Calculations on monoclinic AgAsO3 (space group C2/m) with HISS yield a mean electron effective mass of 0.35 m_e.
With rev-vdW-DF2, we obtain for Zr3Se4Te2 (space group P-3m1) a lowest optical phonon at the zone centre (negative if imaginary) of 20.66 cm⁻¹.
With SevenNet-l3i5+D3(BJ) (machine-learned potential), we obtain for monoclinic SO3 (space group P2_1/c) (+2.25% biaxial strain in the (001) plane, other dimensions held) an energy relative to the unstrained cell of 1.770 meV/atom and a mean in-plane stress, positive in tension of 0.878 GPa.
Calculations on monoclinic TiZr2Mg3N6 (space group C2/m) with BLYP (remark: doubtful) yield a mean electron effective mass of 0.44 m_e.
Calculations on rhombohedral SnCdPb2Te4 (space group R3m) with OFR2 yield a computed band gap of 0.2 eV.
Calculations on trigonal MoTaSe2Te2 (space group P3m1) with rVV10 yield a volume of 25 Å³/atom.
With DFT (PBEsol), we obtain for monoclinic SnCaAu2S3Te (space group Cm) a volume of 26 Å³/atom.
With HSE06 hybrid DFT, we obtain for orthorhombic Hg2MgTe3 (space group Imm2) (at 4 GPa) a longest distance from Hg to its first shell of neighbours of 2.773 Å and a change in volume of -8.067 %.
With MACE-MPA-0 (machine-learned potential), we obtain for GaCsS2-mC16 a volume of 33 Å³/atom. In the lab, it shows a volume of 30.83 Å³/atom (diffraction).
With r2SCAN meta-GGA, we obtain for tetragonal Mg3SrS4 (space group P4/mmm) a formation energy of -1.7 eV/atom.
With DFT (PBEsol), we obtain for arsenopyrite-type RuSbS a bulk modulus of 151 GPa.
Calculations on orthorhombic W3NbCN3 (space group Amm2) with DFT-LDA yield a density of states within about 0.2 eV of the Fermi level of 0.363 states/eV per atom.
With mBEEF, we obtain for BeInAlS4 (space group I-4) a formation energy of -1.0 eV/atom.
Calculations on tetragonal ZnBa3N2O (space group P4/mmm) with TM yield a volume of 22 Å³/atom.
With WC, we obtain for cubic MgBa (space group Fd-3m) (remark: doubtful) a mean Fermi velocity of 3.468 10⁵ m/s.
With r2SCAN+rVV10, we obtain for CsRbH4P2 (space group Pm) a formation energy of -0.4 eV/atom.